DFT results

C2H8ClNOGe (P-1, triclinic) by r2SCAN+D3(BJ) => atomic volume 11.0 A^3/atom
MgZnGe (P63/mmc) by r2SCAN meta-GGA => atomic volume 18.6 A^3/atom
YCu2GeP (I4mm) by DFT (PBEsol) => atomic volume 15.5 A^3/atom
LaNi2Ge (Cmcm, orthorhombic) by DFT (PBEsol) => atomic volume 17.4 A^3/atom
He (Im-3m, cubic), at p = 2 GPa by PET-OMat-S+D3(BJ) (machine-learned potential) => atomic volume 9.3 A^3/atom
NbRuCoPt (Pmmm, orthorhombic), under biaxial strain of +3% in the (001) plane by r2SCAN meta-GGA => atomic volume 14.4 A^3/atom
PbHg3SSe3 (P3m1, trigonal), under biaxial strain of -1.5% in the (0001) plane by r2SCAN meta-GGA => atomic volume 30.4 A^3/atom
Nb11Ru (Immm, orthorhombic) by MACE-MPA-0 (machine-learned potential) => atomic volume 17.7 A^3/atom
As3Se3O (P63/m, hexagonal) by SevenNet-0 (machine-learned potential) (remark: doubtful: it relaxed to a cell whose proportions differ from the given one's by over 8%) => atomic volume 24.5 A^3/atom
Cs2MnF5 (P4/mmm, tetragonal), under biaxial strain of +1% in the (001) plane by DFT (PBEsol) (remark: not the ground state) => atomic volume 21.4 A^3/atom
Y7In2Se3 (C2/m, monoclinic), under biaxial strain of -1.5% in the (001) plane by PET-OMAD-S (machine-learned potential) => atomic volume 25.9 A^3/atom
Cd3ZnS2Te2 (R3m) by optB88-vdW => atomic volume 29.5 A^3/atom
Nb3Ru5Ni4 (Pmmm, orthorhombic), under biaxial strain of -1% in the (100) plane by DFT (PBEsol) => atomic volume 13.1 A^3/atom
HfZr2Ni4Ge4 (Immm), -0.5% uniaxial strain along [100] by r2SCAN meta-GGA => atomic volume 14.9 A^3/atom
C2H3AuClN (P21/m), at 0.5 GPa by r2SCAN+D3(BJ) => atomic volume 13.2 A^3/atom
Ni3Au2AgSb2 (Amm2, orthorhombic) by DFT (PBEsol) => atomic volume 16.2 A^3/atom
PtTeSe4 (C2/m, monoclinic) by rVV10 => atomic volume 25.7 A^3/atom
NbIr3 (P63/mmc) by BEEF-vdW => atomic volume 15.2 A^3/atom; vs measured: NbIr3 (Pm-3m): volume 14.75 Å³/atom (diffraction)
Pt6Mn5Ru (C2/m) by MACE-MPA-0 (machine-learned potential) (remark: not the ground state) => atomic volume 14.9 A^3/atom
stannite Cu2CdSnS4 (I-42m), -0.5% uniaxial strain along [110] by DFT (PBEsol) => atomic volume 20.7 A^3/atom
Sr4Pt3P (Pmm2) by HSE06 hybrid DFT => atomic volume 27.1 A^3/atom
InGa2TeSe2 (P3m1) by MACE-MPA-0+D3(BJ) (machine-learned potential) => atomic volume 28.0 A^3/atom
MgGa2SnN4 (Pmm2), -1.2% uniaxial strain along [010] by r2SCAN meta-GGA => atomic volume 12.6 A^3/atom
Cd2InSn (P21/m, monoclinic) by DFT (PBEsol) => atomic volume 24.0 A^3/atom
NiAl3 (Pmmm, orthorhombic) by r2SCAN meta-GGA => atomic volume 13.7 A^3/atom
Rb2Na2Cu2SbP (Pm) by r2SCAN meta-GGA => atomic volume 26.6 A^3/atom
BaNiS3 (P63/mmc, hexagonal) by DFT (PBEsol) => atomic volume 20.4 A^3/atom
Nb3W3Mo2 (Cmm2), +1% uniaxial strain along [100] by SevenNet-l3i5 (machine-learned potential) => atomic volume 16.8 A^3/atom
InAl3SbAs3 (P3m1, trigonal) by r2SCAN meta-GGA => atomic volume 25.8 A^3/atom
BaScTe2F (P4/mmm, tetragonal) by PET-MAD-S 1.6 (machine-learned potential) => atomic volume 28.6 A^3/atom
Ga3AlBAs5 (R3m, rhombohedral) by r2SCAN+SOC => atomic volume 21.0 A^3/atom
K2MoF6 (P-3m1) by DFT-LDA => atomic volume 13.5 A^3/atom